- CsLaIrO6 (P312): DFT (PBE) net spin moment 0.00 μ_B/atom
- Tl2TeCl6 (Fm-3m, cubic): DFT (PBE) ΔHf -0.86 eV per atom
- Na4Fe2BeAs4 (I-42m, tetragonal): r2SCAN+rVV10 mean atomic volume 19.8 Å^3/atom
- Ag2InGaS4 (I-4, tetragonal): HSE06 hybrid DFT calculated bandgap 1.86 eV
- Mn2O(OH)3 (C2/m): r2SCAN+U+rVV10 (remark: the magnetic order is undecided) net spin moment 0.00 μ_B/atom
- LaMgCu2 (P63/mmc, hexagonal): DFT (PBE) net spin moment 0.00 μ_B/atom
- BaO (Cmcm, orthorhombic): r2SCANh mean atomic volume 22.0 Å^3/atom
- MoSeCl3 (C2/c): DFT (PBE) ρ 3.24 g/cm3, energy above the convex hull of competing phases -11 meV atom⁻¹, E_coh 3.45 eV per atom
- Li2CoCl4 (Cmmm, orthorhombic): DFT (PBE) net spin moment 0.00 μ_B/atom
- ZrFe4As2 (P42/mnm, tetragonal): DFT (PBEsol) ρ 8.51 g/cm3, density of states at the Fermi level 0.86 per eV per atom
- CsMgNpS3 (Cmcm, orthorhombic): r2SCAN meta-GGA calculated lowest direct bandgap 1.13 eV
- KTaSe3 (C2/m, monoclinic), no spin: r2SCAN+rVV10 ρ 5.77 g/cm3, E_coh 4.54 eV per atom
- cubic perovskite CsCaF3 (Pm-3m): G0W0@r2SCAN G0W0-corrected r2SCAN minimum direct band gap 11.30 eV, ΔEg (direct minus fundamental, G0W0 from r²SCAN) 0.00 eV
- Mo2ZnN (Cmcm, orthorhombic): DFT (PBE) ρ 8.89 g/cm3, energy above the convex hull of competing phases 92 meV atom⁻¹, E_coh 4.87 eV per atom, density of states at the Fermi level 0.60 per eV per atom
- Ru2Ir3Be4Si (R-3m): r2SCAN meta-GGA net spin moment 0.00 μ_B/atom
- Ca2MnO3 (Pmmn, orthorhombic): r2SCAN+U ΔHf -2.83 eV per atom
- Sr2NiRhO6 (I4/m, tetragonal): r2SCAN meta-GGA ΔHf -1.84 eV per atom
- Rb2Os3O13 (C2, monoclinic): r2SCAN meta-GGA ΔHf -1.22 eV per atom
- KVCl3 (P63/mmc, hexagonal): r2SCAN+U ΔHf -1.88 eV per atom [measured: KVCl3 (phase not stated): formation enthalpy -235.1 kcal/mol]
- PbSb2Te4 (R-3m, rhombohedral): HSE06 with spin-orbit coupling calculated bandgap 0.32 eV
- Zr10Fe10Si10H9 (P-4, tetragonal), double counting: fixed, kelvin: 600: PBEsol+DMFT at 600 K with a fixed double counting relative DMFT spectral weight of the magnetic ions at the poorer gap edge (taken as 0 for no gap or a gap set by a wide band) 0.0 %
- CrNpO6 (P42/m, tetragonal): DFT (PBEsol) ΔHf -2.18 eV per atom
- ThVO4 (P4/nmm, tetragonal): r2SCAN+U calculated bandgap 2.42 eV
- tetragonal Lu2Ge2O7: HSE06 hybrid DFT mean atomic volume 12.7 Å^3/atom [measured: volume 12.43 Å³/atom (diffraction)]
- P4O8 (C2/c, monoclinic): rev-vdW-DF2 mean atomic volume 13.7 Å^3/atom
- Lu2O2(SO4) (C2/c, monoclinic): HSE06 hybrid DFT calculated bandgap 7.32 eV
- scheelite-type NaReO4: HSE06 hybrid DFT calculated bandgap 5.05 eV
- BaMn2As2 (I4/mmm, tetragonal): DFT (PBE) maximum magnetic moment on an individual atom 3.37 μB, magnetisation μ0M 0.00 T, energy change from FM to the most stable non-FM ordering -258 meV per magnetic atom [measured: ordered moment 3.88 μB (for Mn, at 10 K, by neutron diffraction, on a powder)]
- cubic MnZrF6: r2SCAN meta-GGA ρ 3.10 g/cm3, energy above the convex hull of competing phases 18 meV atom⁻¹, E_coh 5.38 eV per atom [measured: density 3.177 g/cm³ (cubic, ordered ReO3 type, X-ray density)]
- Sr4Fe2O7 (C2/m, monoclinic): r2SCAN+U energy change from FM to the most stable non-FM ordering -235 meV per magnetic atom
- EuB2O3F2 (P321): r2SCAN meta-GGA ρ 5.55 g/cm3, energy above the convex hull of competing phases 67 meV atom⁻¹, E_coh 6.17 eV per atom
- NaSnS2 (R-3m, rhombohedral): r2SCAN meta-GGA bulk modulus B 47 GPa